According to r2SCAN meta-GGA, the TiFe<sub>2</sub>Co<sub>2</sub>Ni (201) surface (space group #129) has a surface energy of 2.5 J/m^2.

At the HSE06 hybrid DFT level, BaTb2Se4 (space group Pnma) (remark: 4f levels left out) shows a calculated E<sub>g</sub> (direct) of 2.14 eV and a calculated band-gap energy (incl. SOC) of 2.04 eV.

At the r2SCAN+U+rVV10 level, the (131) surface of BaCu3O4 (space group Cmmm) shows a surface energy of 1.1 J/m^2.

According to r2SCAN meta-GGA, interstitial hydrogen (H<sub>i</sub>) in chalcopyrite magnesium silicon nitride (space group #122) has a change in total magnetic moment of the cell on adding one H atom of 1 μB.

At the r2SCAN meta-GGA level, the Ba<sub>2</sub>CaB<sub>2</sub>N<sub>4</sub> (10-10) surface (space group #166) (remark: may be polar) shows a surface energy of 1.0 J/m^2.

According to the study of adsorption in HSE06+D4 (starting from r2SCAN's structures), the Ni<sub>3</sub>In<sub>2</sub>Bi (0001) surface (space group #191) has a ΔE<sub>ads</sub> of H (HSE06-D4) of -1.10 eV, a ΔE<sub>ads</sub> of S (HSE06-D4) of -2.15 eV and an E<sub>ads</sub>(H) − E<sub>ads</sub>(S) (HSE06+D4) of 1.04 eV.

At the r2SCAN+D4 level, Sb9Te (space group P-3m1) shows a formation energy with respect to competing phases of 15 meV per atom and a N(E<sub>F</sub>) of 0.21 per eV per atom.

According to HSE06+D3, RhPd<sub>4</sub>In<sub>4</sub>Ga (space group #160) has a ΔH<sub>f</sub> of -0.7 eV atom⁻¹.

According to r2SCAN meta-GGA, the Zr<sub>2</sub>CO (0001) surface (space group #194) has a surface energy of 1.2 J/m^2.

According to r2SCAN+rVV10, CsZr<sub>4</sub>N<sub>5</sub> (space group #166) has a ΔH<sub>f</sub> of -1.7 eV atom⁻¹.

At the HSE06 hybrid DFT level, K2ZnO2 (space group Ibam) shows a calculated bandgap energy of 3.8 eV.

According to the study of doping limits (r2SCAN+rVV10, against HSE06's band edges), AlPS<sub>4</sub> (aluminium thiophosphate) (space group #112) has an E<sub>F</sub> − E<sub>V</sub> at the p-type doping limit of 0.04 eV.

According to r2SCAN meta-GGA, Zr2Se3S3 (space group Pm) has a cell volume per atom of 23 Å³/atom.

According to HSE06 hybrid DFT, Ba<sub>2</sub>SrB<sub>2</sub>N<sub>4</sub> (space group #227) has a calculated E<sub>g</sub> (direct) of 3.06 eV and a calculated band-gap energy (incl. SOC) of 3.04 eV.

According to r2SCAN meta-GGA, InSnTaS6 (space group P312) has a calculated E<sub>g</sub> (direct) of 0.55 eV.

According to G0W0 with spin-orbit coupling, Ga<sub>2</sub>Al<sub>2</sub>GeSb<sub>2</sub>Te (space group #18) has a calculated bandgap energy of 1.0 eV.

According to HSE06 hybrid DFT, ordered GeSe<sub>0.5</sub>S<sub>0.5</sub> (space group #174) has a calculated bandgap energy of 1.4 eV. When GeSe0.5S0.5 (alloy, Pnma) is measured, the band gap is 1.38 eV (polarised absorption and photoreflectance).

At the optB86b-vdW level, Cu<sub>2</sub>MgTe<sub>2</sub> (space group #166) shows a ΔH<sub>f</sub> of -0.3 eV atom⁻¹.

At the r2SCAN meta-GGA level, HfSi<sub>2</sub> (hafnium disilicide) (space group #63) shows a theoretical density of 7.64 g/cm^3, a formation energy with respect to competing phases of 90 meV per atom, an atomization energy per atom of 5.71 eV atom⁻¹ and a N(E<sub>F</sub>) of 0.28 per eV per atom. In experiments on HfSi2 (orthorhombic, Cmcm), the density is 8.03 g/cm³ (theoretical (X-ray) density).

At the r2SCAN+U level, MnPdTeO6 (space group P312) shows a theoretical density of 6.27 g/cm^3 and a formation energy with respect to competing phases of 19 meV per atom.

At the optB86b-vdW level, Ba<sub>2</sub>N (dibarium nitride) (space group #166) shows a ΔH<sub>f</sub> of -0.6 eV atom⁻¹.

At the r2SCAN meta-GGA level, V11Pt5 (space group P-4m2) (no spin) shows a cell volume per atom of 14 Å³/atom.

At the r2SCAN meta-GGA level, CaCoO(AsO<sub>4</sub>) (space group #15) shows a maximum local magnetic moment of 2.68 μB, a magnetisation μ<sub>0M</sub> of 0.00 T and an energy of the lowest non-ferromagnetic order relative to the ferromagnetic state of -231 meV per magnetic atom.

According to HSE06 with spin-orbit coupling, CsHf2P3 (space group P-3m1) has an E<sub>g</sub>(HSE06) − E<sub>g</sub>(HSE06+SOC) of 0.00 eV.